1. ordered Sc0.5Al0.5N (space group P3m1): r2SCAN (remark: without LO-TO splitting) top optical phonon 774 cm-1
2. Ta2MoSe4Te2 (space group P3m1): HSE06 density of states within about 0.2 eV of the Fermi level 0.552 states/eV per atom
3. ZrTeSe2S2 (space group P-1): r2SCAN+D3(BJ) volume 25.3 Å³/atom
4. intermetallic Nb3Rh (space group Pm-3n), ε_biax = +1.5% in the (001) plane: LDA volume 16.7 Å³/atom; vs expt.: unstrained Nb3Rh (Pm-3n): volume = 16.73 Å³/atom (diffraction)
5. SrCu2 (space group Fd-3m): r2SCAN volume 19.4 Å³/atom
6. CdHgZn2Se4 (space group P-42m): Stillinger-Weber (force field) shear modulus (Hill average) 25.66 GPa, Young's modulus (Hill average) 67.20 GPa, elastic constant C11 88.65 GPa, elastic constant C12 49.56 GPa, elastic constant C13 42.61 GPa, elastic constant C33 83.19 GPa
7. Rb3BrI2 (space group P-3m1): N12 lowest optical phonon at the zone centre (negative if imaginary) 30.01 cm⁻¹, mean electronic relative permittivity 2.613, long-wavelength refractive index (mean over directions) 1.617, birefringence (extraordinary less ordinary index) -0.002
8. CsRbHfBr4I2 (space group Cm): LDA (remark: doubtful) hole mass (harmonic mean over directions) 1.186 m_e
9. ScSeH (space group P-6m2): HSE06 volume 13.8 Å³/atom
10. TiCoGe (space group P-62m), +2.4% biaxial strain in the (0001) plane: PBEsol spin polarisation near the Fermi level 10.59 %, largest spin moment on one atom 0.422 μB, energy relative to the unstrained cell 8.540 meV/atom, mean in-plane stress, positive in tension 4.226 GPa
11. BaCu2Si2N (space group I4/mmm): PBEsol elastic constant C33 231.1 GPa, elastic constant C44 46.07 GPa, Poisson's ratio (Hill average) 0.297, longitudinal speed of sound in a polycrystal 5.458 km/s, transverse speed of sound in a polycrystal 2.932 km/s, elastic Debye temperature 385.6 K
12. intermetallic TiRu5 (space group Amm2): AM05 theoretical band gap 0.00 eV